Calculated properties

## cerium hexaboride (CeB6) (Pm-3m, no. 221)
LDA results
elastic constant C33: 525 GPa
elastic constant C44: 78.6 GPa
elastic constant C66: 78.6 GPa
experiment: C44 81 GPa (single crystal, 200 K, ultrasonic)

## Dy2Ba3P4S16 (Pbcn, no. 60)
HSE06+D3 results
remark: 4f levels left out
calculated least direct gap: 3.37 eV

## BGSe (BaGa4Se7) (Pc, no. 7), r2SCAN+rVV10 optimized structure
G₀W₀@r²SCAN, plus r²SCAN's shift by spin-orbit coupling results
calculated least direct gap: 3.00 eV
experiment: band gap 2.64 eV

## disodium hexatitanate (Na2Ti6O13) (C2/m, no. 12)
vdW-DF2 results
formation energy: -3.21 eV/atom
experiment: formation enthalpy -6320 kJ/mol (powder, 298.15 K, hydrofluoric acid solution calorimetry)

## barium disilicate (BaSi2O5) (Pnma, no. 62)
r²SCAN+rVV10 results
formation energy: -3.21 eV/atom
experiment: formation enthalpy -2553 kJ/mol, or -3.307 eV/atom (298 K, calorimetry)

## L12 IrMn3 (Pm-3m, no. 221)
GGA-PBE results
volume: 12.5 Å³/atom

## Ag2Sc (I4/mmm, no. 139)
optB86b-vdW results
lattice constant a: 3.527 Å
lattice constant c: 8.868 Å
experiment: a = 3.519, c = 8.992 Å (MoSi2 type)

## sodium bromate (NaBrO3) (P2_13, no. 198)
r²SCAN results
bulk modulus: 33 GPa
experiment: bulk modulus 29.71 GPa (cubic, single crystal, 300 K, Hill average of single-crystal constants, adiabatic, ultrasonic pulse)

## chalcopyrite silver gallium disulfide (I-42d, no. 122)
r²SCAN0 results
isotropic shear modulus: 21.7 GPa
isotropic Young's modulus: 59.1 GPa
isotropic Poisson's ratio: 0.359
elastic constant C11: 93.0 GPa
elastic constant C12: 60.0 GPa
elastic constant C13: 60.9 GPa
experiment: shear modulus 19 GPa, Young's modulus 52 GPa, Poisson's ratio 0.37, C11 87.9 GPa (tetragonal, single crystal, 298 K), C12 58.4 GPa (chalcopyrite, Brillouin scattering), C13 59.2 GPa (chalcopyrite, Brillouin scattering)

## LiAlSi2O6 (C2/c)
r²SCAN+D4 results
volume: 9.7 Å³/atom
experiment: volume 9.73 Å³/atom (297 K, diffraction)

## hexagonal niobium diboride
r²SCAN results
formation energy: -0.75 eV/atom
experiment: formation enthalpy -198 kJ/mol (298 K, calorimetry)

## inverse spinel cupric ferrite (Imma, no. 74)
r²SCANh results
calculated band gap: 1.90 eV

## hexagonal perovskite Nb4Ba5O15, based on the r2SCAN crystal structure
G0W0 and the Bethe-Salpeter equation, for the lowest exciton, which may be dark or indirect results
calculated optical gap: 3.87 eV
experiment: band gap 3.8 eV

## tetragonal scheelite bismuth vanadium tetraoxide
r²SCAN results
lattice constant a: 5.121 Å
lattice constant c: 11.624 Å
experiment: a = 5.147, c = 11.722 Å (tetragonal scheelite type)

## Cs2MgSn3Se8 (P212121)
r²SCAN+rVV10 results
lattice constant a: 7.930 Å
lattice constant b: 12.675 Å
lattice constant c: 18.502 Å
experiment: a = 7.905, b = 12.766, c = 18.474 Å (293 K, diffraction, on the paper's own axes)

## sillenite Bi12GeO20
r²SCANh results
elastic constant C33: 131 GPa
elastic constant C44: 24.7 GPa
elastic constant C66: 24.7 GPa
experiment: C44 25.5 GPa (cubic, single crystal)